Calculated properties

compound & space group & method & average volume per atom [Å³ per atom] & observed \\
\hline
rhombohedral ZnFe$_4$GaO$_8$ & R3m, #160 & r2SCAN+U & 11 & - \\
orthorhombic CaNi$_3$Se$_4$ & Pmma, #51 & DFT (r2SCAN) & 19 & - \\
triclinic Bi$_7$CoO$_6$(BO$_3$)$_4$ & P1, #1 & r2SCAN+rVV10 & 15 & - \\
monoclinic CsYMo$_2$O$_8$ & P2/c, #13 & r2SCAN+rVV10 & 16 & - \\
Nb4B & Cmcm & DFT (r2SCAN) & 16 & - \\
orthorhombic BeGe$_2$P$_2$ & P222, #16 & r2SCAN+rVV10 & 18 & - \\
tetragonal Mn$_4$Fe$_3$Sb$_3$ & I4/mmm, #139 & r2SCAN+rVV10 & 16 & - \\
monoclinic AlVSeS$_3$ & P2$_1$, #4 & r2SCAN+rVV10 & 25 & - \\
monoclinic MgCdSi & Pm, #6 & DFT (r2SCAN) & 21 & - \\
MnP-type iron monoarsenide & Pnma, #62 & r2SCAN+rVV10 & 14 & volume 13.82 Å³/atom (diffraction) \\
cubic La$_2$AgIn & Fm-3m, #225 & DFT (r2SCAN) & 30 & - \\
rhombohedral Hf$_2$Ta$_4$W$_7$ & R-3m, #166 & BEEF-vdW & 18 & - \\
orthorhombic YGaMoO$_6$ & Pna2$_1$, #33 & DFT (r2SCAN) & 11 & - \\
SrTiNb2N5 & Immm & DFT (r2SCAN) & 13 & - \\
monoclinic V$_2$O$_5$ (divanadium pentoxide) & C2/m, #12 & r2SCAN+rVV10 & 12 & V2O5 (Pmmn): volume 12.91 Å³/atom (diffraction) \\
triclinic Ag$_2$IrWO$_6$ & P-1, #2 & DFT (r2SCAN) & 14 & - \\